Computed values

tantalum pentoxide [I4_1/amd] by PBEsol => average volume per atom 13.8 Å3/atom; vs lab value: Ta2O5 (Pmmm): volume = 12.73 Å³/atom (diffraction)
Zn(HCO2)2 [Imm2] by r2SCAN => average volume per atom 10.5 Å3/atom
La17Sc15O48 [P-1] by r2SCAN => density ρ 5.82 g/cm^3, signed distance to the hull of all other phases (positive above) 20 meV/atom, atomization energy per atom 7.10 eV per atom
Ba2NiWO6 [Fm-3m] by r²SCAN+U => net magnetization 0.00 μB/atom
CsTlRe2O8 [R-3] by r²SCAN+rVV10 => average volume per atom 19.4 Å3/atom
Cs4GeBr6 [R-3c], spin polarisation off by r²SCAN+rVV10 => heat of formation -1.67 eV per atom
Au4Hg2Tl [R-3m] by PBEsol, quasi-harmonic to first order => mean linear thermal expansivity at room temperature calculated with the PBEsol functional 23.1 ppm/°C, GGA-PBEsol mean Grüneisen coefficient at room temperature 2.88
K3SiF7 [P4/mbm] by HSE06 => theoretical band gap 8.58 eV
Ag2ZnBr3Cl [Pmn2_1] by r²SCAN, static, by perturbation theory => static SHG coefficient d for parallel polarizations in the optimal direction 1.06 pm/V, static Kurtz–Perry coefficient dKP 0.71 pm/V
BaSbO3 [R-3], gap: HSE06, wavelength: 589, thickness: 500 by an independent-particle absorption spectrum (r²SCAN+rVV10, shifted to HSE06's gap) => theoretical optical absorption edge minus bandgap 1.18 eV, polarization anisotropy of the absorption onset 0.00 eV, optical absorption coefficient α at 589 nm 0.00 per μm, photovoltaic efficiency limit for an absorber thickness of 500 nm 4.2 %, 589 nm refractive index 2.65, optical birefringence at 589 nm 0.023
BaCuSbSe3 [P2_1/m] by a calculation of effective masses (r²SCAN on HSE06's structure, without spin-orbit coupling) => average hole effective mass 1.50 m_0, electron density-of-states effective mass 0.74 m_0, electron effective mass in the lightest direction 0.15 m_0, heaviest principal electron mass 6.06 m_0, energy separation to the next conduction band at the CBM 0.70 eV, DOS effective mass md* for holes 4.51 m_0
LiSbTeO6 [R3] by r2SCAN => signed distance to the hull of all other phases (positive above) 17 meV/atom, atomization energy per atom 4.03 eV per atom
Ba2PtHg [Fm-3m] by PBEsol => logarithmically averaged phonon energy ħω_log 5.5 meV, clean-limit London penetration depth 47 nm, ξ_clean 501 nm, superconducting gap anisotropy on the Fermi surface 26 %, λ × mean-squared phonon energy 31 meV²
Na3LuTiO5 [C2] by HSE06 => theoretical band gap 4.95 eV
Cs2BiReO6 [R3m] by r2SCAN => average volume per atom 17.3 Å3/atom
hexagonal Li2O2 [P63/mmc], gap: G0W0 by G₀W₀@r²SCAN => theoretical G0W0 direct quasiparticle gap 6.15 eV
Zr2Be2SiB [Pmmn] by r2SCAN => average volume per atom 13.1 Å3/atom
VOsP [Pnma] by r2SCAN => density ρ 11.16 g/cm^3, signed distance to the hull of all other phases (positive above) -7 meV/atom, atomization energy per atom 6.02 eV per atom, density of states at the Fermi level 0.18 per eV per atom
Ba2CaHg2 [I4/mmm] by r²SCAN, from the optical spectrum => plasma frequency of the conduction electrons 3.43 eV
Li3Sc(BO3)2 [P2_1/c] by r2SCAN => ion-clamped dielectric constant 2.94, min ω_opt(Γ) 96 cm⁻¹, max. Gamma-point phonon frequency (incl. LO/TO splitting) 1398 cm⁻¹, mean polar phonon frequency 250 cm⁻¹
NaGeP [R3m] by r²SCAN+rVV10 (remark: without LO-TO splitting) => top zone-centre optical mode 370 cm⁻¹
Ba2Nb2O7 [Cmc2_1] by a learned potential, on a structure that the potential relaxed and DFT didn't => V_MLIP (MLIP-relaxed geometry, not DFT-relaxed) 14.45 Å3/atom, formation energy from a machine-learning potential on its own relaxed structure without DFT relaxation -3.202 eV per atom, machine-learned force field energy above the hull of competing phases (MLFF-optimised geometry, not optimised by DFT) 14 meV/atom
KBa2BiO [P4/mmm] by PBEsol, Reuss's bound at 300 K => Reuss-averaged bulk modulus at room temperature (PBEsol) 35 GPa
WRe2Al [Fm-3m] by r2SCAN => net magnetization 0.00 μB/atom